Computed values

With PET-MAD-S 1.6 (machine-learned potential), we obtain for wurtzite cadmium(II) selenide (space group No. 186) (relaxed from Cmc2_1) an E − EWZ of -0.74 meV atom⁻¹.

With GLLB-SC, we obtain for gallium aluminum arsenide (Ga₃AlAs₄) (space group No. 38) (sheared by +6.75% between the [100] and [010] axes) a theoretical bandgap energy of 1.0 eV. Experiment gives Ga0.75Al0.25As (alloy, F-43m) a band gap of 1.81 eV (film, 300 K, direct, reflectivity).

Calculations on CO₈SiSn₂ (space group No. 5) (+2% (100) biaxial strain) with DFT-PBE yield an a-axis length of 6.777 Å, a lattice parameter b of 6.937 Å, a c-axis length of 7.468 Å, a D_calc of 3.837 g/cm^3, an avg. NN distance rNN of 1.599 Å and a shortest bond length from Sn to its first coordination sphere of 1.964 Å.

With Stillinger-Weber (force field), we obtain for CdS₅SeZn₅ (space group No. 156) (+1% (112̄0) biaxial strain) a strain-induced change in total energy of 1.670 meV atom⁻¹ and a mean biaxial stress (tension positive) of 1.237 GPa.

Calculations on Li₃Ni₂O₆Sb (space group No. 15) with LDA+U yield a largest local spin magnetic moment μ_spin of 1.639 μB. When Li3Ni2O6Sb (C2/m) is measured, the ordered moment is 1.62 μB (for Ni, at a low temperature, by neutron diffraction, on a powder).

Calculations on MoRu₂Al intermetallic (space group No. 225) with DFT-r2SCAN yield an electronic density of states near the Fermi level (within about 0.2 eV) of 0.919 states/eV per atom and a mean Fermi speed of 2.539 10⁵ m/s.

Calculations on aluminum oxide (Al₃O₄) (space group No. 74) (P = 1.5 GPa) with DFT-r2SCAN yield an electronic density of states near the Fermi level (within about 0.4 eV) of 0.172 states/eV per atom.

With DFT-PBE, we obtain for strontium zirconium titanium oxide (Sr₂ZrTiO₆) (space group No. 87) (+0.75% (001) biaxial strain) a relative change in the (001) interplanar spacing of -0.455 %.

Calculations on MoSeTe (space group No. 156) (ordered P3m1 structure with 7% unlike-atom pairs) with PBE+D2 (remark: doubtful: it includes the strain energy of another functional's geometry) yield a relative energy E_rel (reference: P6̄m2 ordering) of -2.280 meV atom⁻¹.

With PBE+D3(BJ), we obtain for rosiaite-type strontium metaantimonate a theoretical direct gap Eg,dir of 2.620 eV.

Calculations on Ge₂Si (space group No. 156) ([112̄0] axis strained uniaxially by -2%) with DFT-PBEsol yield a strain-induced change in total energy of 3.950 meV atom⁻¹ and a tension-positive uniaxial stress of -2.854 GPa.

Calculations on Ge4N4SO (space group Cm) with SevenNet-0+D3(BJ) (machine-learned potential) yield a formation enthalpy of -0.4 eV per atom.

With PET-MAD-S 1.6 (machine-learned potential), we obtain for Cs2PtI3F3 (space group Fmm2) (remark: without LO-TO splitting) a highest optical phonon frequency at Γ of 536 cm⁻¹.

Calculations on Al₂AsGa₄P₅ (space group No. 8) with DFT-r2SCAN yield a directionally averaged hole effective mass (harmonic mean) of 0.323 m0.

With PW91, we obtain for NbGa₃ intermetallic (space group No. 139) a volume of 16 A^3/atom. When it is measured, the volume is 15.65 Å³/atom (293 K, diffraction).

Calculations on Mo₃S₄Te₄W (space group No. 156) ([112̄0] axis strained uniaxially by -1.5%) with rev-vdW-DF2 yield an a-axis length of 3.346 Å, a c-axis length of 26.66 Å, a D_calc of 7.197 g/cm^3, an avg. NN distance rNN of 2.551 Å, a shortest bond length from S to its first coordination sphere of 2.425 Å and a longest S–neighbour distance in the first coordination sphere of 2.461 Å.

With DFT-PBE, we obtain for WMoN2 (space group P63/mmc) a c33 of 757.5 GPa and a c44 of 204.7 GPa.

With r²SCAN+rVV10, we obtain for a 2D form of S₅TeW₃ (remark: doubtful) a conduction band minimum below the vacuum level of 3.4 eV.

With r²SCAN+D4, we obtain for Ag2SiTeO6 (space group R3) (remark: doubtful: it includes the strain energy of another functional's geometry) a formation enthalpy of -1.4 eV per atom.

Calculations on a 2D form of In₃SSeTe with DFT (LDA) yield a formation enthalpy of -0.4 eV per atom.

Calculations on As₃Ga₈P₅ (space group No. 6) with HSE06@PBE yield a theoretical direct gap Eg,dir of 1.607 eV.

With PBE+D3, we obtain for a sheet of H2ZnO2 (+1% biaxial strain in its plane) a conduction band minimum below the vacuum level of 1.2 eV.

Calculations on a 2D form of GaSbSeTe₂ with PET-OMat-S (machine-learned potential) (remark: without LO-TO splitting) yield a highest optical phonon frequency at Γ of 198 cm⁻¹.

With optB88-vdW, we obtain for MoS₆Te₂W₃ (space group No. 6) a directionally averaged hole effective mass (harmonic mean) of 0.890 m0.